Within DFT-PBEsol, RhRu9 (No. 187) ((0001) in-plane biaxial strain of -2.4%) is found to have an average DOS within approximately ±0.2 eV of the Fermi level of 0.784 states/eV per atom, an E_strain of 37.81 meV/atom and a ⟨σ∥⟩ (tension positive) of -20.07 GPa.

B4 MgO ((11-20) in-plane biaxial strain of +1%) was studied in DFT-PBEsol, where its harmonic average of the effective mass of holes over crystal directions equals 0.985 m₀, its E_strain equals 1.094 meV/atom and its ⟨σ∥⟩ (tension positive) equals 1.534 GPa.

Within DFT-PBE, ZnBeO2 (No. 31) is found to have a maximum first-shell Be–neighbour separation r_max of 1.752 angstrom.

Within LAK, VMnNaF6 (No. 102) ((001) in-plane biaxial strain of +0.5%) is found to have a largest local magnetic moment (spin contribution) of 4.603 μB.

Within PET-OMAD-S (machine-learned potential), NbHfSr2O6 (No. 123) (+1.5% [110] uniaxial strain) is found to have an E_strain of 2.816 meV/atom and a uniaxial stress (tension positive) of 4.427 GPa.

Within DFT-PBE, Bi6Ni6Pd14Sb (No. 148) is found to have an average volume per atom of 17.0 Å3/atom.

When ZnS (R3m) is measured, the volume is 19.85 Å³/atom (15-layer polytype, diffraction). 15R-ZnS was studied in PET-OMat-S (machine-learned potential), where its average volume per atom equals 20.2 Å3/atom.

Within PBE+D3, PbCsI3 (No. 221) (same cell size and shape as CsPbBr3) is found to have a harmonic average of the effective mass of holes over crystal directions of 0.034 m₀.

GeSb2Te4 (No. 119) (under 0.5 GPa) was studied in hybrid DFT (HSE06), where its calculated energy gap equals 0.00 eV.

Within rev-vdW-DF2, Ge2BiSbTe5 (No. 160) is found to have an enthalpy of formation of -0.12 eV per atom.

CrTiN2 (No. 74) was studied in DFT (LDA), where its net magnetization equals 0.50 μB/atom.

Ni2HfCaC2 (No. 115) was studied in DFT (r2SCAN), where its average DOS within approximately ±0.2 eV of the Fermi level equals 0.428 states/eV per atom.

In3GaSb2As2 (P-4m2) was studied in PBE+D3 (remark: without LO-TO splitting), where its top zone-centre optical mode equals 233 cm⁻¹.

wurtzite GaN (No. 186) ((0001) in-plane biaxial strain of +1.5%) was studied in GFN1-xTB (tight binding), where its lowest q = 0 optical phonon frequency ν_opt (minus sign if imaginary) equals 96.23 cm⁻¹.

Experiment gives unstrained SnO2 (rutile, P42/mnm) a band gap of 3.7 eV (0 K). anatase-type SnO2 (No. 141) (-2% [110] uniaxial strain) was studied in mBJ, where its calculated energy gap equals 3.55 eV.

Within DFT-PBEsol, hcp Mo is found to have an average DOS within approximately ±0.2 eV of the Fermi level of 1.278 states/eV per atom.

In the lab, ZrCl (R-3m) shows a volume of 22.37 Å³/atom (diffraction). Within PBE+D3(BJ), ZrCl (No. 166) is found to have an average volume per atom of 22.2 Å3/atom.

Cd3Pr (R-3m) was studied in DFT (LDA), where its net magnetization equals 0.00 μB/atom.

Measurements on SnNiY (Pnma) find a = 7.135, b = 4.448, c = 7.675 Å (diffraction, on the paper's own axes). Within DFT-PBE, SnNiY (No. 62) is found to have an a-axis length of 7.145 angstrom, a b-axis length of 4.464 angstrom and a unit-cell edge length c of 7.688 angstrom.

Co2W2CS (No. 31) ([010] axis strained by +3%, remaining dimensions unchanged) was studied in SevenNet-0 (machine-learned potential), where its E_strain equals 10.53 meV/atom and its uniaxial stress (tension positive) equals 9.083 GPa.

Hg3Li (No. 194) ((0001) in-plane biaxial strain of +3.6%) was studied in DFT-PBEsol (remark: doubtful), where its E_strain equals 6.383 meV/atom.

Measurements on GeO2 (P42/mnm) find a bulk modulus of 247 GPa (powder, diamond-anvil X-ray diffraction). GeO2 (No. 92) was studied in PET-MAD-S 1.6 (machine-learned potential), where its B0 equals 19 GPa.

Within DFT (r2SCAN), Pt2Rh (No. 164) ((0001) in-plane biaxial strain of +1.5%) is found to have an average DOS within approximately ±0.2 eV of the Fermi level of 1.800 states/eV per atom and an avg. Fermi velocity vF of 3.648 10⁵ m/s.

A free-standing 2D crystal of Mo2SSe3 (biaxial strain ε∥ = +2.25%) was studied in CHGNet 0.3.0 (machine-learned potential) (remark: without LO-TO splitting), where its top zone-centre optical mode equals 341 cm⁻¹.